DFT results

| crystal | symmetry | case | functional | remark | result | expt. |
|---|---|---|---|---|---|---|
| BaSi2 | P6/mmm | -1% biaxial strain in the (11-20) plane | r2SCAN meta-GGA | - | strain normal to the (11-20) plane 1.554 % | - |
| Cd3PFI2 | Pm | - | DFT (PBEsol) | - | energy of formation -0.73 eV per atom | - |
| Sn4Se5Te3 | P3m1 | - | rVV10 | - | energy of formation -0.09 eV per atom | - |
| Ga3AlCa4O10 | Fmm2 | - | HSE06 hybrid DFT | - | mean distance from Ga to its 4 nearest neighbours 1.924 Å | - |
| In3Rh4Pd2Gd3 | Imm2 | - | DFT (PBEsol) | - | volume 18.2 Å³ per atom | - |
| L10 FeNi | - | -3% uniaxial strain along [100] | DFT (PBEsol) | - | volume 10.6 Å³ per atom | unstrained FeNi (P4/mmm): volume = 11.49 Å³/atom (diffraction) |
| AlSc2N3 | Pmmm | - | PET-OMAD-S (machine-learned potential) | without LO-TO splitting | top optical phonon 736 cm⁻¹ | - |
| C2H3AgClN | P21/m | at 1.5 GPa | TASK | - | calculated band gap 3.92 eV | - |
| HfNiSi | Pnma | - | PET-OMAD-S (machine-learned potential) | without LO-TO splitting | top optical phonon 398 cm⁻¹ | - |
| CuSrBaAs2 | Cmc21 | - | HSE06 hybrid DFT | doubtful: this method may have relaxed the cell to another structure than the given one | volume 29.1 Å³ per atom | - |
| CdCa2I5Br | Cm | - | HLE17 | doubtful | hole mass (harmonic mean over directions) 1.085 m_e | - |
| CO2 | Pna21 | - | DFT (PBEsol) | - | energy of formation -1.02 eV per atom | - |